Simulation summary

Q: What does HSE06 give for HfPdAgSi2 (space group I-4m2)?
A: The lowest zone-center optical phonon frequency (negative if imaginary) is 57.69 cm⁻¹.

Q: What does PBEsol give for ZrSi2 (space group Cmcm) (at 9 GPa)?
A: The cell volume per atom is 15.4 Å³ per atom.
In experiments on ZrSi2 (Cmcm) at ambient pressure, the volume is 16.79 Å³/atom (diffraction).

Q: What does MACE-MPA-0 (machine-learned potential) give for Ni₂HfP₂ (space group P3̄m1, no. 164)?
A: The lowest zone-center optical phonon frequency (negative if imaginary) is 122.4 cm⁻¹.

Q: What does r²SCAN give for Cd3AsBr2Cl (space group Pm)?
A: The hole effective mass m_h* harmonically averaged over directions is 0.291 m_e, the G_Hill is 5.69 GPa, the modulus of elasticity (Hill average) is 15.24 GPa, the VRH Poisson's ratio is 0.339 and the aggregate compressional wave velocity V_P is 2.361 km s⁻¹.